Calculated properties

When Os2Y3Ge3 [Cmcm] is calculated with PBE, the transport spin polarization (negative if minority spins dominate) is 0.0 %.
We ran r2SCAN on BeRh3Sc [Pm-3m] and found that its ΔHf is -0.52 eV/atom.
We ran HSE06 on HZO [P2_1/c] and found that its calculated direct band gap is 5.37 eV.
When Ge2Te3I4 [P-3m1] is calculated with r2SCAN+D4 (remark: or more), the electron effective mass in the heaviest direction is 50 m0 and the maximum eigenvalue of the hole effective-mass tensor is 50 m0.
When AlIr2Lu2 [Immm] is calculated with PBEsol, the minimum plasma frequency over all directions is 2.84 eV, the largest principal value of the plasma frequency tensor is 5.18 eV, the RMS Fermi velocity vF,rms is 5.00 10⁵ m/s, the electron mean free path–resistivity product λρ_0 is 18.2 10⁻¹⁶ Ω m², the best-axis ρλ product is 11.0 10⁻¹⁶ Ω m² and the ρ × λ (worst-case axis) is 28.1 10⁻¹⁶ Ω m².
We ran HSE06+D3 on lead fluoroiodide [P4/nmm] (remark: without LO-TO splitting) and found that its maximum zone-center phonon frequency (no LO-TO splitting) is 265 cm⁻¹.
When rhombohedral BaTiO3 [R3m] is calculated with PBEsol, the maximum longitudinal piezoelectric constant e33 is 7.48 C m⁻², the highest longitudinal piezoelectric charge constant is 151.3 pC/N, the maximum longitudinal piezoelectric voltage coefficient is 90.2 mV m/N, the largest shear piezoelectric strain constant is 302.3 pC/N, the hydrostatic piezoelectric coefficient dh is 27.1 pC/N and the max. k_t² is 43.3 %.
We ran r2SCAN+rVV10 on BiNaRb2Cl6 [Fm-3m] and found that its net magnetization is 0.00 Bohr magnetons per atom.
We ran r2SCAN on FeAgSe2 [Pna2_1] and found that its electron density-of-states effective mass is 6.62 m0, its smallest principal value of the conduction-band effective mass tensor is 2.61 m0, its electron effective mass in the heaviest direction is 7.93 m0, its energy separation to the next conduction band at the CBM is 0.02 eV, its hole density-of-states effective mass is 0.64 m0 and its hole effective mass in the lightest direction is 0.44 m0.
When Bi4Re2O13 [P21] is calculated with r2SCAN+rVV10 (remark: without LO-TO splitting), the maximum zone-center phonon frequency (no LO-TO splitting) is 995 cm⁻¹.
When barium manganese arsenide [I4/mmm] is calculated with r2SCAN+rVV10, the ΔHf is -1.00 eV/atom.
We ran PBEsol on BiPd2Sb [P-6m2] and found that its V/N is 21.1 Å^3/atom.
When ZnCdGe2O6 [P-3] is calculated with HSE06, the net magnetization is 0.00 Bohr magnetons per atom.
We ran r2SCAN+rVV10 on Ba2H [P-4m2] and found that its crystallographic density Dx is 3.71 g/cm3, its energy relative to competing phases is 49 meV per atom, its cohesive energy Ec is 2.54 eV/atom and its density of states at the Fermi level is 0.84 per eV per atom.
When BeRbAs [P6_3/mmc] is calculated with r2SCAN+rVV10, the maximum eigenvalue of the hole effective-mass tensor is 10.978 m0, the energy separation between the highest and second-highest valence bands at the VBM k-point is 0.00 eV, the average effective mass of the heavier carrier is 0.53 m0 and the electron–hole directional contrast is 6.7.
We ran r2SCAN+rVV10 on Rb2SbCl5 [I4mm] and found that its calculated bandgap is 3.44 eV.
When CrSb2S4I [C2/m] is calculated with r2SCAN+rVV10, the electron density-of-states effective mass is 3.48 m0, the smallest principal value of the conduction-band effective mass tensor is 1.05 m0, the electron effective mass in the heaviest direction is 5.00 m0, the energy separation to the next conduction band at the CBM is 0.48 eV, the hole density-of-states effective mass is 2.90 m0 and the hole effective mass in the lightest direction is 0.40 m0.
We ran PBE on Pb2CuZr3Sc3 [P-62m] and found that its ΔHf is -0.21 eV/atom.
We ran DD-r2SCANH on ordered inverse spinel magnesium orthotitanate and found that its Eg^dir − Eg (DD-r2SCANH) is 0.00 eV.
When PdSn4 (Ccce) is measured, the formation enthalpy is -135 kJ/mol. We ran r2SCAN on PdSn4 [Im-3m] and found that its ΔHf is 0.04 eV/atom.
When InZnLiS2 [R3m] is calculated with r2SCAN, of the electrons alone, the real part of the refractive index is 2.506 and the birefringence δ is 0.035.
When InMgCa [P-62m] is calculated with r2SCAN, the crystallographic density Dx is 3.62 g/cm3, the energy relative to competing phases is 6 meV per atom, the cohesive energy Ec is 2.48 eV/atom and the density of states at the Fermi level is 0.62 per eV per atom.
When L10 IrTa is calculated with PBEsol, the thermal pressure coefficient at 300 K (PBEsol) is 6.19 MPa/K and the absolute value of the mean linear thermal expansion coefficient at 300 K (PBEsol) is 7.0 10⁻⁶/K.
In the lab, AlCa3Sb3 (Pnma) shows a density of 4.14 g/cm³ (orthorhombic, calculated from X-ray cell). When AlCa3Sb3 [Pnma] is calculated with r2SCAN, the crystallographic density Dx is 4.09 g/cm3, the energy relative to competing phases is -16 meV per atom and the cohesive energy Ec is 3.52 eV/atom.
We ran r2SCAN+rVV10 on NaPbBi [P-6m2] and found that its calculated bandgap is 0.00 eV.
We ran r2SCAN on RhSbTe [P2_13] and found that its net magnetization is 0.00 Bohr magnetons per atom.
We ran r2SCAN on RbBF4 [R3m] and found that its total (electronic + ionic) dielectric constant is 4.4.
When Ta2NbAlB8 [P6/mmm] is calculated with r2SCAN, the V/N is 9.0 Å^3/atom.
We ran PBEsol on TlThTe [P4/nmm] and found that its crystallographic density Dx is 10.85 g/cm3 and its density of states at the Fermi level is 0.52 per eV per atom.
When Os2LaGe2 [I4/mmm] is calculated with anisotropic Eliashberg theory in PBEsol, the Tc (aniso. Eliashberg) is 0.1 K.
We ran r2SCAN+rVV10 on YTl2LiCl6 [R-3] and found that its highest Γ-point phonon frequency without LO–TO splitting is 295 cm⁻¹.
When LiNbO3-type zinc metatitanate is calculated with r2SCAN, the wave-like tunneling fraction of the lattice thermal conductivity at 300 K from the Boltzmann transport equation with r2SCAN is 11 %, the anisotropy factor κ_lat(max)/κ_lat(min) at T = 300 K from the BTE with the r2SCAN meta-GGA is 1.10, the smallest eigenvalue of the κL tensor at 300 K (r2SCAN-BTE) is 5.15 W m⁻¹ K⁻¹, the ⟨Γ/ω⟩ (phonon BTE, r2SCAN, 300 K) is 3.4 %, the max. principal κL (300 K, BTE, r2SCAN) is 5.64 W m⁻¹ K⁻¹ and the Λ50 at 300 K (phonon BTE, r2SCAN) is 34.1 nm.